Crystal; Symmetry; System; experiment; Method; Remark; Result
NaGe3P3; Pmc21, #26; structure relaxed at the r²SCAN level; optical gap = 2.06 eV (at an unstated temperature, by diffuse reflectance); evGW0; -; calculated energy band gap 2.10 eV
AlCl3 (aluminium trichloride); C2/m, #12; -; -; PBE0; -; calculated lowest direct bandgap 7.76 eV
CaAlSiN3; Cc; -; -; MS2; -; E_f -1.39 eV per atom
rocksalt potassium bromide; -; -; KBr (Fm-3m): highest zone-centre phonon = 115 cm⁻¹ (film, far-infrared transmission); hybrid DFT (HSE06); without LO-TO splitting; highest phonon wavenumber at q = 0 (without LO–TO splitting) 105 cm-1
3R-LaCuO2; -; -; -; r2SCAN0; -; calculated energy band gap 4.71 eV
IrSb3 (iridium triantimonide); Im-3, #204; structure relaxed at the r²SCAN level; -; GLLB-SC; -; calculated energy band gap 0.13 eV
YAG (yttrium aluminium garnet); -; -; -; revPBE; the highest polar mode's; long-wavelength transverse optical (TO) phonon frequency 743 cm-1
Tl3CuNb2Se12; P21/c, #14; -; -; revTPSS; -; E_f -0.47 eV per atom
tetragonal zircon bismuth vanadium tetraoxide; -; -; volume = 14.63 Å³/atom (diffraction); optB88-vdW; -; V/N 14.6 Å3/atom
Th3N4 (trithorium tetranitride); R-3m, #166; -; band gap = 1.7 eV; rVV10; -; calculated energy band gap 1.46 eV
NaH3Se2O6 (sodium trihydrogen selenite); P21/c, #14; structure relaxed at the r²SCAN level; optical gap = 4.95 eV (α, single crystal, 293 K, optical absorption edge); DD-r2SCANH with spin-orbit coupling; -; calculated energy band gap 7.73 eV
geikielite (magnesium titanium trioxide); R-3, #148; -; -; BLYP; -; "C33 249 GPa; C44 67.5 GPa; C66 89.2 GPa"
cubic Laves phase LuFe2; -; -; -; LAK; -; E_f 0.02 eV per atom
orthorhombic divanadium pentoxide; Pmmn, #59; -; a = 3.545, b = 11.498, c = 4.345 Å (diffraction, on the paper's own axes); DFT (PBEsol); -; "a-axis length 3.538 Å; lattice parameter b 11.511 Å; unit-cell parameter c 4.369 Å"
monazite samarium(III) phosphate; -; -; formation enthalpy = -1966 kJ/mol (monazite, powder, 298.15 K, high temperature drop solution calorimetry); revPBE; -; E_f -2.80 eV per atom
gurimite (barium orthovanadate); -; -; -; B3LYP; without LO-TO splitting; highest phonon wavenumber at q = 0 (without LO–TO splitting) 878 cm-1